Crystal  Symmetry  Theory  Remark  Result  expt.
ZnGa₂GeN₄  No. 82  HSE06 hybrid DFT  -  computed direct band gap 2.87 eV  ZnGa2GeN4 (alloy, P63mc): band gap = 3.02 eV
KBa3SiS3  Pban  HSE06 hybrid DFT  -  computed direct band gap 1.67 eV  -
Hf₃N₄  No. 166  r2SCAN meta-GGA  -  computed direct band gap 1.99 eV  Hf3N4 (cubic Th3P4 type, I-43d): band gap = 1.8 eV (nearly direct; spectroscopy combined with theory, soft X-ray spectroscopy)
GeMoO₄  No. 65  r2SCAN+U  -  computed direct band gap 1.45 eV  -
WTeSe  R3m  HSE06 hybrid DFT  -  computed direct band gap 1.78 eV; computed band gap with SOC 1.10 eV  -
SbAsO₄  No. 11  HSE06 hybrid DFT  -  computed direct band gap 5.03 eV; theoretical density 4.42 g/cm³  -
SrTeI6  R-3  HSE06 hybrid DFT  -  computed direct band gap 2.39 eV; computed band gap with SOC 2.01 eV  -
Li₄Mg₅Zn₁₆Se₂₁Cl₄  No. 119  HSE06 hybrid DFT  -  computed direct band gap 2.70 eV  -
Sm3SbO7  Cmcm  HSE06 hybrid DFT  4f levels left out  computed direct band gap 4.86 eV; computed band gap with SOC 4.55 eV  -
BaTb₂S₄  No. 62  HSE06 hybrid DFT  4f levels left out  computed direct band gap 2.62 eV; computed band gap with SOC 2.60 eV  -
Ba₉(AsO₅)(AsO₄)₅  No. 1  HSE06 hybrid DFT  -  computed direct band gap 5.76 eV; computed band gap with SOC 5.70 eV  -
Li₃La₃W₂O₁₂  No. 230  HSE06 hybrid DFT  -  computed direct band gap 4.73 eV; theoretical density 6.59 g/cm³; energy above the convex hull of competing phases -20 meV per atom  -
Hf₃GeO₈  No. 121  HSE06 hybrid DFT  -  computed direct band gap 6.57 eV; theoretical density 9.44 g/cm³; energy above the convex hull of competing phases 16 meV per atom  -
Th₂B₂O₇  No. 2  HSE06 hybrid DFT  -  computed direct band gap 6.35 eV; theoretical density 8.29 g/cm³; energy above the convex hull of competing phases 42 meV per atom  -
CaZn(CO₃)₂  No. 118  HSE06 hybrid DFT  -  computed direct band gap 5.79 eV  -
ordered In₀.₂Al₀.₈N  No. 82  r2SCANh  -  computed direct band gap 4.13 eV; theoretical density 4.34 g/cm³; energy above the convex hull of competing phases 45 meV per atom  In0.2Al0.8N (alloy, P63mc): band gap = 4.24 eV (film, along c, 300 K, spectroscopic ellipsometry)
SrBiSbO₆  No. 149  HSE06 hybrid DFT  -  computed direct band gap 3.60 eV; computed band gap with SOC 3.49 eV; theoretical density 6.24 g/cm³; energy above the convex hull of competing phases 16 meV per atom  -
SrY4Si3O13  P1  HSE06 hybrid DFT  -  computed direct band gap 5.98 eV; computed band gap with SOC 5.98 eV  -
ordered Mg₀.₆₂₅Zn₀.₃₇₅O  No. 123  HSE06 hybrid DFT  -  computed direct band gap 3.99 eV  -
LiSr₂IrO₆  No. 87  HSE06 hybrid DFT  -  computed direct band gap 0.61 eV; theoretical density 6.42 g/cm³; energy above the convex hull of competing phases 34 meV per atom  -
Cd4BeS5  I-4  r2SCAN meta-GGA  -  computed direct band gap 2.04 eV  -
MnC₄O₅N  No. 15  HSE06 hybrid DFT  -  computed direct band gap 3.80 eV  -
K₃GaWN₄  No. 52  HSE06 hybrid DFT  -  computed direct band gap 2.97 eV  -
CsSc3Ta2W2O16  C2/c  HSE06 hybrid DFT  -  computed direct band gap 4.94 eV; theoretical density 6.71 g/cm³  -
ordered WTe₀.₅Se₁.₅  No. 160  HSE06 hybrid DFT  -  computed direct band gap 1.73 eV  -
Ba2MgH6  P-3m1  HSE06 hybrid DFT  -  computed direct band gap 3.97 eV; computed band gap with SOC 3.89 eV  -
Na₆LiAl₃Ge₂O₁₂  No. 1  HSE06 hybrid DFT  -  computed direct band gap 4.68 eV; computed band gap with SOC 4.62 eV  -
Cu2CdGeTeSe3  Cm  HSE06 hybrid DFT  -  computed direct band gap 0.79 eV; computed band gap with SOC 0.67 eV  -
palmierite-type Ba₃Nb₂O₈  -  HSE06 hybrid DFT  -  computed direct band gap 6.22 eV  -
powellite (CaMoO₄)  -  HSE06 hybrid DFT  -  computed direct band gap 5.07 eV; theoretical density 4.22 g/cm³; energy above the convex hull of competing phases -148 meV per atom  band gap = 4.5 eV (tetragonal scheelite, single crystal, optical absorption), density = 4.23 g/cm³ (powellite)
Ga₂HfSe₂S₂  No. 160  HSE06 hybrid DFT  -  computed direct band gap 2.03 eV; computed band gap with SOC 1.30 eV  -
Li₂HfGeO₅  No. 129  HSE06 hybrid DFT  -  computed direct band gap 6.14 eV  -